Q: What does DFT (PBEsol) give for Cu2ZnGeTe4 (I-4) (6 GPa)?
A: The cell volume per atom is 24.3 Å³ per atom.

Q: What does r2SCAN meta-GGA give for Zr3TiSb4 (P3m1)?
A: The cell volume per atom is 24.1 Å³ per atom.

Task: estimate the CHGNet 0.3.0 (machine-learned potential) result for Fe2Cr3O12 (P2_1/c) (remark: not the ground state).
Answer: cell volume per atom 15.7 Å³ per atom

Task: estimate the r2SCAN meta-GGA result for Li7Cu (Fmmm).
Answer: cell volume per atom 17.6 Å³ per atom

Task: estimate the SevenNet-l3i5 (machine-learned potential) result for YGe3 (Cmcm) (ε_biax = +1% in the (100) plane).
Answer: cell volume per atom 21.2 Å³ per atom

Task: estimate the r2SCAN meta-GGA result for ZrTi2Mo (P4/mmm).
Answer: cell volume per atom 18.1 Å³ per atom

Q: What does DFT (PBEsol) give for MnIn2SnO6 (R3) (ε_biax = +3% in the (10-10) plane)?
A: The cell volume per atom is 12.7 Å³ per atom.

Task: estimate the r2SCAN meta-GGA result for FeCu3 (Cmcm).
Answer: cell volume per atom 11.8 Å³ per atom

Task: estimate the GFN1-xTB (tight binding) result for zirconium trisulfide (P2_1/m) (remark: doubtful: it relaxed to a cell whose proportions differ from the given one's by over 8%).
Answer: cell volume per atom 19.0 Å³ per atom

Q: What does rev-vdW-DF2 give for AlIn2Se3 (P1) (uniaxial [010] strain of +2.4%)?
A: The cell volume per atom is 28.5 Å³ per atom.

Q: What does r2SCAN meta-GGA give for Mo4AlGeC2 (P-6m2) (ε_biax = +1.2% in the (10-10) plane)?
A: The cell volume per atom is 13.5 Å³ per atom.

Task: estimate the HSE06 hybrid DFT result for CsKInBi (R3m) (1.5 GPa).
Answer: cell volume per atom 40.4 Å³ per atom

Task: estimate the PET-OMat-S (machine-learned potential) result for V2In2C (P6_3/mmc).
Answer: cell volume per atom 15.8 Å³ per atom

Experimentally, unstrained RuGa (Pm-3m) has a volume of 13.64 Å³/atom (diffraction).
Task: estimate the PET-OMAD-S (machine-learned potential) result for B2 RuGa (ε_biax = +1.5% in the (001) plane).
Answer: cell volume per atom 13.5 Å³ per atom

Q: What does PET-OMat-S+D3(BJ) (machine-learned potential) give for C14H4Se12 (P2_1)?
A: The cell volume per atom is 17.2 Å³ per atom.

Q: What does DFT (PBEsol) give for Pd5Ag (C2/m) (-2% biaxial strain in the (001) plane)?
A: The cell volume per atom is 14.5 Å³ per atom.

Task: estimate the DFT (PBEsol) result for Ca4TiRuO8 (Cmmm).
Answer: cell volume per atom 12.3 Å³ per atom

Q: What does PBE+U give for LiFeCrF6 (C2/c)?
A: The cell volume per atom is 11.5 Å³ per atom.

Q: What does DFT (PBEsol) give for SrCaPd2O6 (Amm2) (-1.6% uniaxial strain along [010])?
A: The cell volume per atom is 11.6 Å³ per atom.

Task: estimate the PET-OMAD-S (machine-learned potential) result for CdSnSTe (I-4m2).
Answer: cell volume per atom 25.3 Å³ per atom

Q: What does PET-MAD-S 1.6 (machine-learned potential) give for NiAgCuAl (Pmmm) (ε_biax = +2% in the (001) plane)?
A: The cell volume per atom is 13.4 Å³ per atom.

Task: estimate the r²SCAN+rVV10 result for carbon monoxide (Pnma).
Answer: cell volume per atom 19.0 Å³ per atom

Task: estimate the EAM (force field) result for FeCu2Au (R-3m).
Answer: cell volume per atom 13.5 Å³ per atom

Task: estimate the r2SCAN meta-GGA result for Nb4GaC2 (R-3m) (+2% uniaxial strain along [11-20]).
Answer: cell volume per atom 14.5 Å³ per atom